Computed values

compound & space group & system & method & remark & calculated minimum direct energy gap [eV] & observed \\
\hline
cubic Lu$_{3}$Ni$_{4}$Sb$_{4}$Y & P$\bar{4}$3m, cubic & at 3 GPa & r2SCAN+rVV10 & - & 0.339 & - \\
monoclinic ordered In$_{0.75}$Al$_{0.25}$N & Pm, monoclinic & -2.25% uniaxial strain along [010], other dimensions held & HSE06@PBE & - & 1.244 & - \\
rhombohedral ordered In$_{0.5}$Al$_{0.5}$P$_{0.5}$Sb$_{0.5}$ & R3m, rhombohedral & - & PBE+D3(BJ) & doubtful: the gap is so narrow that the bands may be crossed or inverted & 0.069 & - \\
Pd3Nb2Se8 & Pbam & -3.6% uniaxial strain along [100] & HSE06@PBE & - & 0.991 & - \\
hexagonal ordered Ge$_{1.5}$Si$_{1.5}$N$_{4}$ & P$\bar{6}$, hexagonal & +0.5% uniaxial strain along [0001] & DFT (PBEsol) & - & 3.140 & - \\
rhombohedral BBe$_{2}$F$_{2}$KO$_{3}$ & R$\bar{3}$c, rhombohedral & +2.4% uniaxial strain along [0001] & HSE06+D3(BJ) & - & 7.899 & unstrained BBe2F2KO3 (R32): optical gap = 8.45 eV (UV absorption edge) \\
RbBe2BO3F2 & R32 & - & PBE0@PBE & - & 8.705 & optical gap = 8.18 eV (UV absorption edge) \\
wurtzite aluminium phosphide & P6$_{3}$mc, hexagonal & on the lattice of GaP & DFT (PBEsol) & - & 2.394 & unstrained AlP (zincblende, F-43m): smallest direct gap = 3.63 eV (4 K, optical) \\
trigonal ordered Cd$_{0.5}$Hg$_{0.5}$S & P3m1, trigonal & +2% uniaxial strain along [0001], other dimensions held & HSE06@PBE & - & 1.073 & - \\
orthorhombic niobium(V) oxide & Pmm2, orthorhombic & - & HSE06@PBE & - & 3.954 & Nb2O5 (orthorhombic, Pbam): band gap = 3.5 eV \\
tetragonal strontium peroxide & I4/mmm, tetragonal & on the lattice of BaO2 & HSE06@PBE & - & 4.628 & - \\
indium monosulfide & - & sheet, +1% biaxial strain in its plane & DFT (PBE) & - & 2.009 & - \\
orthorhombic ordered PbHf$_{0.5}$Ti$_{0.5}$O$_{3}$ & Pmm2, orthorhombic & - & DFT-LDA & - & 2.358 & - \\
hexagonal ordered AlSe$_{0.5}$S$_{0.5}$ & P$\bar{6}$m2, hexagonal & - & r2SCAN+rVV10 & - & 2.679 & - \\
rutile magnesium fluoride & - & -0.8% biaxial strain in the (001) plane & HSE06@PBE & - & 9.154 & unstrained MgF2 (P42/mnm): band gap = 12.4 eV (reflectance) \\
hexagonal zinc telluride & P6$_{3}$mc, hexagonal & - & GLLB-SC & - & 2.127 & ZnTe (P63mc): band gap = 2.3 eV (nanostructure, micro-photoluminescence of single nanowires at room temperature) \\
tetragonal CGeSi$_{2}$ & I$\bar{4}$2d, tetragonal & +2% biaxial strain in the (001) plane & PBE0@PBE & - & 1.419 & - \\
trigonal ordered Ge$_{0.25}$Si$_{0.75}$ & P3m1, trigonal & +2% biaxial strain in the (10-10) plane, other dimensions held & PBEsol0 & - & 2.029 & - \\
wurtzite aluminum nitride & - & - & PBE+D3(BJ) & - & 4.369 & band gap = 6.23 eV (wurtzite) \\
rhombohedral HfN$_{8}$Si$_{5}$ & R$\bar{3}$m, rhombohedral & on the lattice of GeSi5N8 & HSE06@PBE & - & 3.202 & - \\
Al2SbAs & P-4m2 & at 4 GPa & rSCAN & - & 1.055 & - \\
rutile stannic oxide & - & - & hybrid DFT (HSE06) & - & 2.356 & band gap = 3.6 eV (300 K, optical) \\
orthorhombic HfO$_{5}$S & Pnma, orthorhombic & - & DFT-LDA & - & 4.032 & - \\
K2Li8TaNbO10 & P1 & - & DFT (PBEsol) & - & 4.101 & - \\